At the r²SCAN level, LaCuSb2O7Cl [#123] shows a magnetization M of 0.09 μB per atom.
At the LAK level, VNiSi [#62] ((010) plane strained biaxially by -3%) shows a mean density of states in a window of roughly ±0.4 eV centred on EF of 0.738 states/eV per atom.
According to DFT-LDA, Ag3O2 [#166] has a mean density of states in a window of roughly ±0.2 eV centred on EF of 0.790 states/eV per atom.
According to GGA-PBEsol, Ag3AuCd2O8 [#2] ((010)-plane biaxial strain: -3.6%, cell clamped out of plane) has a total energy per atom referenced to zero strain of 31.79 meV/atom and an avg. in-plane stress (+ = tension) of -12.27 GPa.
According to r²SCAN, InAl2 [#164] ((0001) plane strained biaxially by -3%) has a mean density of states in a window of roughly ±0.2 eV centred on EF of 0.382 states/eV per atom, a mean magnitude of the group velocity on the Fermi surface of 13.50 10⁵ m/s, a total energy per atom referenced to zero strain of 14.59 meV/atom and an avg. in-plane stress (+ = tension) of -3.900 GPa.
At the GGA-PBEsol level, In4N2AsSb [#25] shows a cell volume per atom of 22.3 Å^3/atom.
According to HSE, ScPdGa [#194] (remark: doubtful: it includes the strain energy of another functional's geometry) has an E_f of -0.99 eV atom⁻¹.
According to BLYP, Ca2Cd3Cu2 [C2/m] has a mean density of states in a window of roughly ±0.2 eV centred on EF of 0.455 states/eV per atom.
According to r²SCAN, Cu3Sn [#194] has an a-axis length of 5.542 Å, a lattice constant c of 4.241 Å, a D_calc of 9.105 g/cm^3, a nearest-neighbor distance averaged over all atoms of 2.612 Å, a shortest bond length from Cu to its first coordination sphere of 2.574 Å and a longest Cu bond length in the first coordination shell of 2.969 Å. When Cu3Sn (phase not stated) is measured, the density is 8.9 g/cm³ (298 K).
According to SCAN, rubidium dibromoiodate [#166] has a me* of 0.85 m_0.
At the r²SCAN level, UPd2Si2 [I4/mmm] shows a mean density of states in a window of roughly ±0.4 eV centred on EF of 0.916 states/eV per atom and a maximum local spin moment of 2.436 μB. Measurements on it find an ordered moment of 2.2 μB (for U, give or take 0.1, at 5 K, by neutron diffraction, on a single crystal).
According to r²SCAN, sodium fluorotitanate [#162] has a cell volume per atom of 12.8 Å^3/atom. Experimentally, Na2TiF6 (P-3m1) has a volume of 13.93 Å³/atom (diffraction).